{"compound": "WNb4", "space_group": "R-3m", "method": "PET-OMat-S (machine-learned potential)", "cell volume per atom [A^3/atom]": 18}
{"compound": "BaPb3Te4", "space_group": "Cmmm", "method": "DFT-r2SCAN", "formation energy [eV/atom]": -0.9}
{"compound": "MoHf2S6", "space_group": "R-3", "method": "DFT-HSE06", "calculated energy band gap [eV]": 0.0}
{"compound": "Ag3AuSc2", "space_group": "P4mm", "method": "mBEEF", "remark": "doubtful: it includes the strain energy of another functional's geometry", "formation energy [eV/atom]": -0.5}
{"compound": "Bi2Au2CaBa", "space_group": "P-3m1", "system": "constrained to the BaCaAu2Sb2 lattice", "method": "DFT (LDA)", "remark": "without LO-TO splitting", "highest optical phonon frequency at Γ [1/cm]": 206}
{"compound": "InCoSc2", "space_group": "P4/mmm", "method": "DFT-r2SCAN", "formation energy [eV/atom]": -0.5}
{"compound": "Cr5Re", "space_group": "P2/m", "method": "DFT-r2SCAN", "remark": "doubtful", "cell volume per atom [A^3/atom]": 13}
{"compound": "SrCa3Zn2", "space_group": "P4/mmm", "method": "WC", "electronic density of states near the Fermi level (within about 0.2 eV) [states/eV per atom]": 0.833}
{"compound": "InCr4", "space_group": "I4/m", "method": "DFT (LDA)", "cell volume per atom [A^3/atom]": 12}
{"compound": "Cd3HgS3Se", "space_group": "R3m", "method": "MACE-MPA-0 (machine-learned potential)", "cell volume per atom [A^3/atom]": 27}
{"compound": "PdCaP", "space_group": "P63/mmc", "method": "DFT-PBEsol", "product of resistivity and electron mean free path in the ab plane [10⁻¹⁶ Ω m²]": 9.697, "ρ_0 × λ (∥ c) [10⁻¹⁶ Ω m²]": 35.36, "polycrystalline Poisson's ratio ν (Hill average)": 0.325, "polycrystalline longitudinal elastic wave velocity v_l [km/s]": 5.172, "polycrystalline transverse sound velocity [km/s]": 2.632, "Debye temperature Θ_D from the average sound velocity [K]": 326.6}
{"compound": "ScInAlN3", "space_group": "P3m1", "system": "at 8 GPa", "method": "DFT-PBEsol", "lowest optical phonon frequency at Γ (imaginary shown as negative) [1/cm]": 142.4, "average lattice thermal conductivity at room temperature [W/mK]": 14.17, "lattice thermal conductivity perpendicular to the c axis at room temperature [W/mK]": 15.28, "κ_ph ∥ c at room temperature [W/mK]": 11.97, "orientation-averaged phonon thermal conductivity at room temperature for isotopically pure material [W/mK]": 14.19}
{"compound": "ZnP2", "space_group": "I4122", "method": "DFT-PBEsol", "m_e* [m₀]": 0.26}
{"compound": "TiRuTe", "space_group": "F-43m", "method": "PET-MAD-S 1.6 (machine-learned potential)", "formation energy [eV/atom]": -0.7}
{"compound": "MnTaTe4", "space_group": "P2/m", "method": "rVV10", "formation energy [eV/atom]": -0.2}
{"compound": "Ba2SrHf3O9", "space_group": "P-3m1", "method": "OFR2", "formation energy [eV/atom]": -3.5}
{"compound": "ZnCN2", "space_group": "C2/m", "method": "DFT-r2SCAN", "cell volume per atom [A^3/atom]": 11, "measured": "ZnCN2 (I-42d): volume 13.16 Å³/atom (293 K, diffraction)"}
{"compound": "Ga2Tl2Se3Te", "space_group": "R3m", "method": "rVV10", "remark": "without LO-TO splitting", "highest optical phonon frequency at Γ [1/cm]": 259}
{"compound": "KHBr2", "space_group": "R-3m", "system": "-1.2% strain applied along the [1-100] axis", "method": "PET-OMat-S (machine-learned potential)", "cell volume per atom [A^3/atom]": 38}
{"compound": "Al4In2P3As3", "space_group": "P3m1", "method": "OFR2", "m_e* [m₀]": 0.37}
{"compound": "In3Al2P4Sb", "space_group": "Imm2", "method": "DD-r2SCANH", "calculated direct gap E_g,dir [eV]": 1.542}
{"compound": "alpha-MoCl3", "space_group": "C2/m", "method": "r2SCAN+rVV10", "calculated energy band gap [eV]": 2.2}
{"compound": "1T-NbSe2", "system": "+0.75% strain applied along the [1-100] axis", "method": "rVV10", "cell volume per atom [A^3/atom]": 23, "measured": "unstrained NbSe2 (P-6m2): volume 21.56 Å³/atom (diffraction)"}
{"compound": "Mg4Rb2KCsAs4", "space_group": "I4mm", "method": "r2SCAN+D3(BJ)-ATM+SOC", "cell volume per atom [A^3/atom]": 28}
{"compound": "ScGa2Al2N5", "space_group": "R3m", "method": "DFT-r2SCAN", "formation energy [eV/atom]": -1.2}
{"compound": "Al3GaBAs5", "space_group": "R3m", "method": "DFT-HSE06", "formation energy [eV/atom]": -0.4}
{"compound": "V2SSe2Te", "space_group": "P3m1", "method": "DFT-HSE06", "total magnetic moment per atom [μ_B/atom]": 0.4}
{"compound": "InAlO3", "space_group": "R-3", "method": "DFT-r2SCAN", "m_e* [m₀]": 0.30}
{"compound": "SrLi2O2", "space_group": "P-3m1", "method": "PBEsol+D3", "bulk elastic modulus [GPa]": 90}
{"compound": "L12 FePt3", "space_group": "Pm-3m", "system": "-1.5% uniaxial strain along [110]", "method": "MACE-MPA-0 (machine-learned potential)", "remark": "not the ground state", "lowest optical phonon frequency at Γ (imaginary shown as negative) [1/cm]": 114.8}
{"compound": "Ti3C", "space_group": "Immm", "method": "SevenNet-0 (machine-learned potential)", "formation energy [eV/atom]": -0.5}
{"compound": "Zr2Hf2As", "space_group": "P-3m1", "method": "SevenNet-l3i5 (machine-learned potential)", "formation energy [eV/atom]": -0.3}